Calculated properties

DFT (PBEsol) run on YScAlN3 in P3m1, +1.5% biaxial strain in the (0001) plane, other dimensions held (remark: without LO-TO splitting) finished: top zone-centre optical mode = 638 cm⁻¹
DFT (PBE) run on Mg3P2 in Pn-3m, +0.75% biaxial strain in the (111) plane (remark: without LO-TO splitting) finished: top zone-centre optical mode = 374 cm⁻¹
GFN1-xTB (tight binding) run on BAs in P63/mmc, +3% uniaxial strain along [11-20] (remark: without LO-TO splitting) finished: top zone-centre optical mode = 828 cm⁻¹; vs expt.: unstrained BAs (zinc blende, F-43m): highest zone-centre phonon = 698 cm⁻¹ (single crystal, 294 K, Raman spectroscopy)
PET-OMAD-S (machine-learned potential) run on ordered Sc0.5In0.5N in P3m1 (remark: without LO-TO splitting) finished: top zone-centre optical mode = 574 cm⁻¹
LAK run on B1 scandium monosulfide (remark: without LO-TO splitting) finished: top zone-centre optical mode = 317 cm⁻¹
DFT (PBE) run on copper(II) bromide (CuBr2), atomically thin sheet (remark: without LO-TO splitting) finished: top zone-centre optical mode = 232 cm⁻¹
DFT-LDA run on SrNbO3 in Pm-3m (remark: doubtful; without LO-TO splitting) finished: top zone-centre optical mode = 650 cm⁻¹
r2SCAN meta-GGA run on BeNi in Pm-3m (remark: without LO-TO splitting) finished: top zone-centre optical mode = 506 cm⁻¹